Computed values

formula, symmetry, system, method, remark, calculated band gap [eV], experimental value
FeRh4Ge3, P4/mmm, on the lattice of FeCo4Ge3, rev-vdW-DF2, -, 0.00, -
Pd2CuZn6, #189, -, DFT-HSE06, -, 0.00, -
MgAl2Se4, #166, lattice fixed to that of MgAl2S4, M05, -, 3.41, -
silver aluminum selenide, #84, -, DFT-HSE06, -, 3.41, "AgAlSe2 (chalcopyrite, I-42d): band gap = 2.55 eV"
KAuH2, #71, -, MS1, -, 1.11, -
AgCu5, #123, under uniaxial strain of -0.75% in the [110] direction, DFT-HSE06, -, 0.00, -
HfTiBS, #164, -, HISS, -, 0.00, -
Si3C, #160, at p = 7.5 GPa, HSE03, -, 0.00, -
MgLi2SiSe4, #31, -, DD-r2SCANH, -, 4.34, -
BaMgPdZn, #8, -, HSE12s, -, 0.00, -
ordered In0.25Al0.25Ga0.5As, #38, -, DD-r2SCANH, -, 1.29, -
LiAgIn2Se2S2, #5, -, LAK, -, 1.83, -
HfRuCuSi2, #119, ε_biax = +2.25% in the (001) plane, DFT-HSE06, -, 0.00, -
ordered Cd0.25Zn0.25Hg0.5S0.25Te0.75, #38, -, DFT-r2SCAN, -, 0.24, -
zinc metavanadate, #38, at p = 2 GPa, r2SCAN+D3(BJ), -, 1.91, "ZnV2O6 (C2/m) at ambient pressure: band gap = 2.09 eV (powder, diffuse reflectance)"
NaLaIn2I6, #146, -, HLE17, doubtful, 0.89, -